[PET-OMat-S (machine-learned potential)] Mg3Be2Se4Te [R3m]: V/N = 24 A^3/atom
[r²SCAN] BaIrPb [P4/nmm]: a-axis length = 4.669 Å, unit-cell parameter c = 8.155 Å, calculated density = 10.03 g/cm³, mean NN distance = 2.986 Å, min. Pb–1NN distance = 2.778 Å, largest Pb–ligand distance in the first coordination shell = 2.778 Å
[r²SCAN+rVV10] GeAs2Te4 [R-3m], -1% uniaxial strain along [11-20]: E_strain = 0.702 meV atom⁻¹, applied uniaxial stress (σ > 0 for tension) = -0.832 GPa
[HISS] HgPb2SnTe4 [P2/m]: calculated electronic band gap = 0.0 eV
[r²SCAN] Zn4P2BrCl [I-4]: ΔEf = -0.6 eV atom⁻¹
[B3PW91] C6I6 [P21/c]: calculated direct band gap = 2.515 eV
[r²SCAN] Ca4Ag4Bi3Sb [I4mm]: C33 = 75.71 GPa, C44 = 22.94 GPa, Poisson's ratio (Voigt–Reuss–Hill average) = 0.293, longitudinal sound speed in the polycrystalline material = 3.338 km s⁻¹, transverse elastic wave velocity in the polycrystal = 1.805 km s⁻¹, ΘD (elastic) = 201.0 K
[r²SCAN-L] ZrCu2Ga [P63/mmc]: mean density of states in a window of roughly ±0.2 eV centred on EF = 0.456 states/eV per atom
[r²SCAN] AgGaSe2O8 [C2/m], +3.6% uniaxial strain along [001]: E_strain = 1.690 meV atom⁻¹, applied uniaxial stress (σ > 0 for tension) = 1.420 GPa
[r²SCAN+D3(BJ)] C20H20AsF6O4S12 [P-1], at a pressure of 2 GPa: mean density of states in a window of roughly ±0.4 eV centred on EF = 0.065 states/eV per atom
[r²SCAN] BiTeSe3 [P21/m]: V/N = 32 A^3/atom
[MS2] Be4Zn2Se5Te [P3m1], +1% biaxial strain in the (0001) plane: calculated direct band gap = 2.354 eV
[DSH] AlNbO4 [P21212], ε_biax = -0.5% in the (100) plane: calculated direct band gap = 4.860 eV
[PBEsol] Ti2Pt2In [P4/mbm]: mean density of states in a window of roughly ±0.2 eV centred on EF = 0.815 states/eV per atom
[BEEF-vdW] MoPt2Se4Te2 [Cm] (remark: doubtful: it includes the strain energy of another functional's geometry): ΔEf = -0.2 eV atom⁻¹
[PET-MAD-S 1.6 (machine-learned potential)] In2Ga2SeTe3 [Fmm2] (remark: without LO-TO splitting): highest-frequency Γ mode without LO–TO splitting = 250 cm-1
[PBEsol] TiPt3Al5 [Imm2]: ΔEf = -0.8 eV atom⁻¹
[r²SCAN] HfZrPtS6 [P3m1], cell parameters taken from HfTiPtS6: calculated electronic band gap = 0.7 eV
[rev-vdW-DF2] MnSn2O2Cl2 [C2/m], 120° spin spiral: calculated electronic band gap = 1.1 eV
[r²SCAN] TiSiSe [P4/nmm], cell parameters taken from ZrSiSe (remark: without LO-TO splitting): highest-frequency Γ mode without LO–TO splitting = 344 cm-1
[SOGGA] InGa4As3Sb2 [R3m]: calculated electronic band gap = 0.0 eV
[r²SCAN] Cd2Zn2Hg2S3Se3 [P1], P1 order with 56% unlike pairs: ΔEf = -0.6 eV atom⁻¹
[PBEsol] Sr2La2CoW2O12 [R-3m]: ΔEf = -2.7 eV atom⁻¹
[MACE-MPA-0 (machine-learned potential)] VCo3 [I4/mmm]: isotropic shear modulus μ (Hill approximation) = 105.8 GPa, aggregate Young's modulus Y (VRH) = 273.8 GPa, C11 = 319.1 GPa, C12 = 177.1 GPa, C13 = 171.8 GPa, C33 = 311.1 GPa
[M05] BeMg3S2Se2 [R3m], ε_biax = -2.25% in the (10-10) plane: calculated direct band gap = 4.925 eV
[LDA] TlAg2AuS2 [C2/c]: calculated electronic band gap = 1.0 eV
[WC] HfZr3N4 [C2/m]: mean density of states in a window of roughly ±0.2 eV centred on EF = 0.319 states/eV per atom
[PBEsol] TaNbCo4 [P-3m1], P-3m1 ordering, 62% unlike pairs: mean density of states in a window of roughly ±0.4 eV centred on EF = 1.433 states/eV per atom, spin polarisation in the vicinity of the Fermi level = -5.01 %, largest on-site spin moment = 0.401 μB, relative energy vs. P63mc ordering = -0.162 meV atom⁻¹
[PBEsol] Cu2GaMnSe4 [I-42m]: ΔEf = -0.3 eV atom⁻¹
[PET-OMAD-S+D3(BJ) (machine-learned potential)] C6H6N4O2 [P-1], ε_biax = -3% in the (001) plane: V/N = 9 A^3/atom; vs experiment: unstrained C6H6N4O2 (P-1): volume 9.31 Å³/atom (153 K, diffraction)
[PET-OMat-S (machine-learned potential)] B5P2Bi2Sb [R3m], ε_biax = -1.2% in the (11-20) plane: E_strain = 3.736 meV atom⁻¹, average in-plane stress (tensile positive) = -3.038 GPa
[vdW-DF3-opt1] K2InH5 [P4/mmm]: C33 = 64.35 GPa, C44 = 10.91 GPa, Poisson's ratio (Voigt–Reuss–Hill average) = 0.252, longitudinal sound speed in the polycrystalline material = 3.723 km s⁻¹, transverse elastic wave velocity in the polycrystal = 2.143 km s⁻¹, ΘD (elastic) = 275.8 K